reidite (ZrSiO4) (I41/a) (+1% biaxial strain in the (001) plane, other dimensions held) was studied in DFT (PBE), where its total energy per atom referenced to zero strain equals 3.286 meV per atom and its average in-plane stress (tensile positive) equals 5.657 GPa.

MgZn2O3 (C2/m) (-0.75% biaxial strain in the (001) plane) was studied in DFT (PBEsol), where its total energy per atom referenced to zero strain equals 1.297 meV per atom and its average in-plane stress (tensile positive) equals -2.643 GPa.

GeSb₂Te₄ (R3̄m, #166) (-1% biaxial strain in the (0001) plane) was studied in DFT (PBEsol), where its out-of-plane strain normal to (0001) equals 1.206 %.

Within GW (G0W0 from LDA), InAlPAs (Pmm2, #25) (at 0.5 GPa) is found to have a theoretical band gap of 1.28 eV.

Within vdW-DF, RuCo2PdSi8 (P4/mmm) (at 2 GPa) is found to have a density of states within about 0.4 eV of the Fermi energy of 0.326 states/eV per atom.

Within DFT (PBEsol), ordered Ta₀.₂₅Nb₀.₇₅P (C2, #5) (-0.5% uniaxial strain along [100]) is found to have a cell volume per atom of 15.5 Å³/atom.

TiSiO₄ (Cmmm, #65) (-1% biaxial strain in the (001) plane) was studied in rigid-ion Morse (force field), where its total energy per atom referenced to zero strain equals 2.704 meV per atom and its average in-plane stress (tensile positive) equals -4.717 GPa.

TiMoS4 (P-6m2) was studied in GFN1-xTB (tight binding) (remark: doubtful: it relaxed to a cell whose proportions differ from the given one's by over 8%), where its lowest zone-center optical phonon frequency (negative if imaginary) equals 18.29 1/cm.

Within DFT (PBEsol), ZrBeSi (P6₃/mmc, #194) (+0.75% biaxial strain in the (10-10) plane) (remark: without LO-TO splitting) is found to have a top zone-centre optical mode of 675 1/cm.

Within DFT (PBE), Fe₆CoNi (Amm2, #38) is found to have a theoretical band gap of 0.00 eV.

Experiment gives ZnSeO3 (Pbca) a = 6.225, b = 11.976, c = 7.188 Å (diffraction, on the paper's own axes). Experiment gives unstrained ZnSeO3 (orthorhombic) a density of 4.75 g/cm³ (calculated from X-ray cell). ZnSeO₃ (Pbca, #61) (+2.25% uniaxial strain along [100]) was studied in DFT (PBEsol), where its lattice parameter a equals 6.334 Å, its cell length b equals 11.85 Å, its lattice parameter c equals 7.247 Å, its crystal density equals 4.696 g cm⁻³, its average nearest-neighbor distance ⟨dNN⟩ equals 1.778 Å and its shortest center-to-vertex distance in the Se coordination polyhedron equals 1.715 Å.

Within HSE06@PBE, Li₂TaNbO₆ (R3̄, #148) (at 6 GPa) is found to have a theoretical minimum vertical band gap of 4.934 eV.

Within MACE-MPA-0 (machine-learned potential), HfTaSi4 (P2/c) is found to have a lowest zone-center optical phonon frequency (negative if imaginary) of 89.36 1/cm.

Experiment gives FeCl2 (R-3m) a saturation moment per atom of 1.467 μB (single crystal, in a saturating field, 4.2 K, saturation magnetisation above the metamagnetic transition). FeCl₂ (R3̄m, #166) was studied in DFT-LDA, where its magnetic moment equals 1.33 μB/atom.

InGa2Al3N6 (P3m1) (-3% uniaxial strain along [0001], other dimensions held) was studied in PBE0@PBE, where its theoretical minimum vertical band gap equals 3.323 eV.

Within PET-MAD-S 1.6 (machine-learned potential), vacancy-ordered double perovskite Rb₂SeBr₆ (Fm3̄m, #225) is found to have a formation energy from the elements of -1.18 eV per atom.